Simulation summary

- Y2AuZnSi2 in P-6m2: DFT (r2SCAN) average volume per atom 20.3 Å³ per atom
- tetragonal RhCuAl<sub>2</sub> in P4/mmm: GAM average volume per atom 13.5 Å³ per atom
- TiPtNiZn in I-4m2, -1.5% uniaxial strain along [100]: DFT (r2SCAN) average volume per atom 13.5 Å³ per atom
- tetragonal ZrTa<sub>2</sub>CN<sub>2</sub> in I4mm: DFT-PBEsol average volume per atom 11.1 Å³ per atom
- La2Ge2Se in R-3m, at 4 GPa: hybrid DFT (HSE06) average volume per atom 24.5 Å³ per atom
- monoclinic MgSbS<sub>2</sub>Br in C2/m: DFT-PBEsol average volume per atom 22.7 Å³ per atom
- Al in Cmcm: hybrid DFT (HSE06) average volume per atom 17.5 Å³ per atom [measured: Al (Fm-3m): volume = 16.60 Å³/atom (diffraction)]
- tetragonal Ba<sub>2</sub>SrIn in P4/mmm: DFT (r2SCAN) average volume per atom 50.5 Å³ per atom
- triclinic InBi<sub>2</sub>AsTa<sub>4</sub>O<sub>16</sub> in P1: MACE-MPA-0 (machine-learned potential) average volume per atom 13.4 Å³ per atom
- trigonal Hg<sub>2</sub>ZnSe<sub>3</sub> in P3m1, at 4 GPa: DFT (r2SCAN) average volume per atom 25.5 Å³ per atom
- tetragonal Ag<sub>5</sub>Al in P4/mmm: hybrid DFT (HSE06) average volume per atom 17.3 Å³ per atom
- In2BiSbS2 in Cm, -1% uniaxial strain along [010]: SevenNet-0+D3(BJ) (machine-learned potential) average volume per atom 27.3 Å³ per atom
- TaAg2Al3 in P4mm: MACE-MPA-0 (machine-learned potential) average volume per atom 16.5 Å³ per atom
- trigonal Cs<sub>2</sub>LiInF<sub>6</sub> in P-3m1: PET-MAD-S 1.6 (machine-learned potential) average volume per atom 18.3 Å³ per atom
- orthorhombic WMoSi<sub>2</sub> in Imm2: r²SCAN+D3(BJ)-ATM+SOC average volume per atom 14.7 Å³ per atom
- HfTi2InC in P4/mmm: r²SCAN+SOC average volume per atom 16.2 Å³ per atom
- K2CdSiSe4 in I-42m: BEEF-vdW average volume per atom 29.0 Å³ per atom
- trigonal Ba<sub>3</sub>P<sub>2</sub>O<sub>2</sub>Se<sub>6</sub> in P-3m1, -0.75% biaxial strain in the (0001) plane: DFT-PBEsol average volume per atom 26.4 Å³ per atom
- trigonal Zr<sub>3</sub>S<sub>5</sub>Te in P3m1, at 6 GPa: GFN1-xTB (tight binding) (remark: doubtful: it relaxed to a cell whose proportions differ from the given one's by over 8%) average volume per atom 20.3 Å³ per atom
- half-Heusler TaRhSn, +4.5% biaxial strain in the (001) plane: PET-MAD-S 1.6 (machine-learned potential) average volume per atom 20.4 Å³ per atom
- rhombohedral CsKLiBi in R3m: DFT-PBEsol (remark: doubtful: two programs disagree under PBEsol) average volume per atom 42.2 Å³ per atom
- trigonal In<sub>3</sub>P<sub>2</sub> in P-3m1: HSE03 average volume per atom 24.6 Å³ per atom
- hexagonal Ta<sub>2</sub>ZrN<sub>3</sub> in P6<sub>3</sub>/mmc: DFT (r2SCAN) average volume per atom 11.3 Å³ per atom
- BaCaAsBr in R-3m: DFT-PBEsol average volume per atom 33.6 Å³ per atom
- NbPt in P4/mmm: MACE-MPA-0 (machine-learned potential) average volume per atom 16.5 Å³ per atom
- tetragonal TiTaAl<sub>6</sub> in P4/mmm: EAM (force field) average volume per atom 16.8 Å³ per atom
- ZnSiP2 in Cm: DFT-PBEsol average volume per atom 18.8 Å³ per atom
- Ce2BiO2 in I4/mmm: DFT-PBEsol average volume per atom 20.2 Å³ per atom [measured: volume = 22.35 Å³/atom (diffraction)]
- cubic HfMnIrRh in F-43m: DFT (LDA) average volume per atom 14.9 Å³ per atom
- ScAlN2 in Pmn21: DFT-PBEsol average volume per atom 12.2 Å³ per atom
- Cu3Te2 in P-3m1: hybrid DFT (HSE06) average volume per atom 19.9 Å³ per atom
- rhombohedral CdBe<sub>3</sub>SeTe<sub>3</sub> in R3m, at 2 GPa: SCAN+rVV10 average volume per atom 23.0 Å³ per atom